Calculations on GaCr$_{3}$C in Pm-3m with r²SCAN yield a net magnetic moment of 1.5 μB/atom.
With PBE, we obtain for ZrCoH3 in Cmcm a formation energy of -0.4 eV/atom.
With r²SCAN, we obtain for Tc$_{3}$Ti$_{3}$Ge$_{2}$Si in P-62m a shear modulus of 120 GPa and a Young's modulus of 302 GPa.
Calculations on Ru$_{2}$BaO$_{7}$ in C2 with r²SCAN yield a net magnetic moment of 0.0 μB/atom.
With r²SCAN, we obtain for elpasolite CLYC in Fm-3m a volume of 29 Å³/atom. In experiments on it, the volume is 28.82 Å³/atom (diffraction).
With HSE06, we obtain for Mg5ZnAs4 in Pm a computed band gap of 1.1 eV.
With r2SCAN+rVV10, we obtain for Rb2AsTe3 in P-1 a volume of 40 Å³/atom.
With r²SCAN, we obtain for CdNaRbO$_{2}$ in Pnma a formation energy of -1.3 eV/atom.